DFT results

When ScZnAsO (R-3m) is calculated with MACE-MPA-0 (machine-learned potential), the cell volume per atom is 16.0 A^3/atom.
When Nb₂RuAl₃ (R-3m) is calculated with r²SCAN, the cell volume per atom is 15.5 A^3/atom.
When alpha-molybdenum(IV) telluride (+1% axial strain in the [11-20] direction) is calculated with rev-vdW-DF2, the cell volume per atom is 25.8 A^3/atom. As measured, unstrained MoTe2 (P63/mmc) has a volume of 24.96 Å³/atom (diffraction).
We ran OFR2 on CsRb₂ReO₄ (I-4) (ε_biax = +2.4% in the (001) plane) and found that its cell volume per atom is 21.7 A^3/atom.
When Rh2B3 (P63/mmc) is calculated with LDA, the cell volume per atom is 9.4 A^3/atom.
We ran PET-OMat-S (machine-learned potential) on CdMg₄S₄Se (I-4m2) (ε_biax = -3% in the (110) plane) and found that its cell volume per atom is 23.9 A^3/atom.
We ran BLYP on Ca₃GeO₅ (P-43m) and found that its cell volume per atom is 15.1 A^3/atom.
When ScAl4Sb3P2 (P1) is calculated with r²SCAN, the cell volume per atom is 26.5 A^3/atom.
We ran optPBE-vdW on H₂P₂ZrO₆ (P-3) and found that its cell volume per atom is 13.0 A^3/atom. In the lab, H2P2ZrO6 (P-3m1) shows a volume of 12.89 Å³/atom (diffraction).
We ran r2SCAN+D3(BJ) on TiPt₂S₃Se₃ (Cm) (ε_biax = -2.25% in the (001) plane) and found that its cell volume per atom is 20.1 A^3/atom.
We ran r2SCAN+D3(BJ) on C₂HgN₂ (I-42d) and found that its cell volume per atom is 20.0 A^3/atom. Experiment gives C2HgN2 (I-42d) a volume of 20.64 Å³/atom (diffraction).
We ran LDA on Zn₂SnSiAs₄ (I-42m) (0.5 GPa) and found that its cell volume per atom is 22.3 A^3/atom.